When RbO4Cl (Pnma) is measured, the volume is 16.82 Å³/atom (diffraction). MACE-MPA-0 (machine-learned potential) predicts that RbO4Cl (P42/nmc) has a volume of 18.8 Å³/atom.
DFT (PBEsol) gives Sn2Pb2HgTe5 (Cm) a volume of 31.2 Å³/atom.